Calculated properties

crystal	case	experiment	functional	remark	α⊥c(300 K) [ppm/°C]	linear expansion coefficient α∥c at 300 K [ppm/°C]
anti-La2O3-type Mg3Sb2	at 1 GPa	Mg3Sb2 (trigonal, CaAl2Si2-type, P-3m1) at ambient pressure: linear thermal expansion coefficient = 18.8 10⁻⁶/K (in the basal plane, 299 to 770 K, multi-temperature synchrotron powder XRD), linear thermal expansion coefficient = 24.2 10⁻⁶/K (along c, 299 to 770 K, multi-temperature synchrotron powder XRD)	DFT-PBEsol	doubtful	14.78	17.11